First-principles data

crystal  symmetry  expt.  theory  V/N [Å³/atom]
C₁₄H₁₄Br₂N₆O  P1̄, triclinic  -  r²SCAN+rVV10  10.7
Sc₂Mg₂Au₃  R3̄m, rhombohedral  -  DFT (r2SCAN)  20.4
RbAgB₂Cl₈  R3̄, rhombohedral  -  r²SCAN+rVV10  22.9
FrPtP  P2₁/c, monoclinic  -  r²SCAN+rVV10  28.8
BaRhIn₃Sn  Pmma, orthorhombic  -  DFT (r2SCAN)  26.1
SrBi₄Si₃O₁₃  P6₃, hexagonal  -  DFT (r2SCAN)  13.9
Cu₆AlSi  P4/mmm, tetragonal  -  DFT (r2SCAN)  11.8
Co₅SiB₂  I4/mcm, tetragonal  -  DFT (r2SCAN)  9.2
AgZn₆Al₅  C2/m, monoclinic  -  DFT (r2SCAN)  15.4
Zr₆PdBi₂  P6̄2m, hexagonal  -  DFT (r2SCAN)  22.8
SrZn(CO₃)₂  R3̄, rhombohedral  -  DFT (r2SCAN)  11.6
Au5Zn4Ga  P4/mmm  -  DFT (r2SCAN)  15.9
Mg₄In₂Bi  Cmcm, orthorhombic  -  DFT (r2SCAN)  25.2
HoCr₆Ge₆  Amm2, orthorhombic  HoCr6Ge6 (P6/mmm): volume = 14.59 Å³/atom (diffraction)  DFT (r2SCAN)  15.7
SrLa₅In₆  Immm, orthorhombic  -  DFT (r2SCAN)  31.4
K₃Ac₃NpS₈  R3̄m, rhombohedral  -  r²SCAN+rVV10  31.7
LiBaGdS₃  Cmcm, orthorhombic  -  DFT (r2SCAN)  24.1
Ra2InO3Br  P4/nmm  -  DFT (r2SCAN)  21.4
MnSbO4  Pnc2  -  r²SCAN+U  10.9
Y₂Au₃Si₂  C2/m, monoclinic  -  DFT (r2SCAN)  19.3
SrCa₂YPt  P4/mmm, tetragonal  -  DFT (r2SCAN)  36.3
Sm₂H₄S  R3̄m, rhombohedral  -  DFT (r2SCAN)  12.9
Zr₃Zn  Pmma, orthorhombic  -  DFT (r2SCAN)  20.8
Zr₂CuAs₃  P4̄m2, tetragonal  -  DFT (r2SCAN)  18.5
CoIr₂  I4/mmm, tetragonal  -  DFT (r2SCAN)  13.2
ordered Sr₀.₅Ca₀.₅  Pmmn, orthorhombic  -  DFT (r2SCAN)  49.5
Ba₄ZrOs₃O₁₂  R3̄m, rhombohedral  -  DFT (r2SCAN)  14.2
AcPtBr  P3̄m1, trigonal  -  r²SCAN+rVV10  31.5
ScCo₂Zn₄  I4/mmm, tetragonal  -  DFT (r2SCAN)  13.8
Y5GaSi2  I4/mcm  -  DFT (r2SCAN)  24.9
CeSeBr  P2₁/c, monoclinic  -  r²SCAN+rVV10  31.5
KNa2Ag2Br5  C2/m  -  r²SCAN+rVV10  26.3